[r2SCAN+rVV10] ReNiB2 (Amm2): mean atomic volume = 9.0 A^3/atom
[DFT (PBEsol)] PbHg7SSe7 (P3m1): mean atomic volume = 29.5 A^3/atom
[DFT-LDA] Cu (Fm-3m, no. 225): mean atomic volume = 10.8 A^3/atom [measured: volume 11.79 Å³/atom (293 K, diffraction)]
[DFT-LDA] IBr3 (P-1), at 1 GPa: mean atomic volume = 29.4 A^3/atom
[DFT (PBEsol)] F6FrPt (R-3m, no. 166) (remark: doubtful): mean atomic volume = 19.3 A^3/atom
[HSE06 hybrid DFT] ordered Zr0.5Ti1.5N (Imma, no. 74), at 8 GPa: mean atomic volume = 12.6 A^3/atom
[DFT (PBEsol)] Al2O3 (C2/m): mean atomic volume = 9.1 A^3/atom [measured: Al2O3 (R-3c): volume 8.47 Å³/atom (diffraction)]
[rVV10] CdPbS2 (P3m1, no. 156): mean atomic volume = 26.3 A^3/atom